1. Ba4 Ge4 Mg1 Sr3 in Pm, +0.75% equibiaxial strain in (001): PBEsol average volume per atom 33.3 Å³ per atom
2. Ir4 Li1 Mg1 Sn4 in Pmm2, +0.75% equibiaxial strain in (001): PBEsol average volume per atom 18.4 Å³ per atom
3. N4 Nb1 O2 Sc2 Ta1 in Pm: PBEsol average volume per atom 11.9 Å³ per atom
4. S3 Y2 in P-3m1: PBEsol average volume per atom 22.6 Å³ per atom; vs lab value: S3 Y2 (P21/m): volume = 23.57 Å³/atom (293 K, diffraction)